{"compound": "antifluorite lithium selenide", "method": "RPBE+D3", "cell volume per atom [A^3/atom]": 17, "measured": "volume 18.05 Å³/atom (diffraction)"}
{"compound": "fluorite-type cobalt disilicide", "space_group": "Fm-3m", "system": "-2% [111] uniaxial strain", "method": "PBEsol", "remark": "without LO-TO splitting", "maximum zone-center phonon frequency (no LO-TO splitting) [cm-1]": 361}